formula	space group	theory	calculated bandgap energy [eV]	measured
CsMn₂Se₃	No. 63	r2SCAN+rVV10	0.00	-
Ga₂TaSbO₈	No. 7	HSE	4.03	-
As2Te3	P21/c	DD-RSH-CAM with spin-orbit coupling	0.99	band gap = 1.0 eV
NbAg	No. 129	r²SCAN	0.00	-
BaTa₂O₆	No. 225	HSE	3.68	BaTa2O6 (orthorhombic): band gap = 4.1 eV
VSbO₄	No. 141	DD-r2SCANH with spin-orbit coupling	2.50	-
LiY₂CuSe₄	No. 26	DD-r2SCANH with spin-orbit coupling	2.66	-
Cs₃Ca₂F₇	No. 139	HSE	5.87	-
CaTi₂O₅	No. 62	DD-r2SCANH	6.65	-
ZnS	No. 160	HSE	3.38	ZnS (phase not stated): band gap = 3.68 eV (300 K, direct)
ThCd₃P₂Se₂	No. 160	DD-r2SCANH with spin-orbit coupling	2.08	-
Zn₁₆GaGe₈Si₈As₃₁	No. 1	r2SCANh	0.52	-
YAlO3	Pnma	an optimally tuned hybrid with spin-orbit coupling	8.45	-
Mn2FeRh4Sb	Pmmn	r²SCAN	0.00	-
GaAs	No. 62	HSE	0.88	GaAs (phase not stated): band gap = 1.43 eV (low-temperature grown)
MoGa₂	No. 63	HSE	0.00	-
ZnV₂O₆	No. 60	HSE	3.51	ZnV2O6 (C2/m): band gap = 2.09 eV (powder, diffuse reflectance)
PdGa₅Al₃O₁₄	No. 8	DD-r2SCANH with spin-orbit coupling	4.22	-
Zn₁₁Ga₆Ti₆O₃₂	No. 166	HSE	3.85	-
Ni6V2O9	R-3	HSE	2.83	-
Ag3Al5S9	Cc	DD-r2SCANH with spin-orbit coupling	3.58	-
PtSn₃O₈	No. 31	r2SCAN+rVV10	1.02	-
LiAsTeO₆	No. 102	r2SCAN+rVV10	1.57	-
La₆MoO₁₂	No. 148	HSE	3.92	-